CsLuW2O8 (P2/c): theory against experiment

Volume: calculated: r²SCAN 14.93 Å³/atom | experiment: 14.43 Å³/atom (diffraction)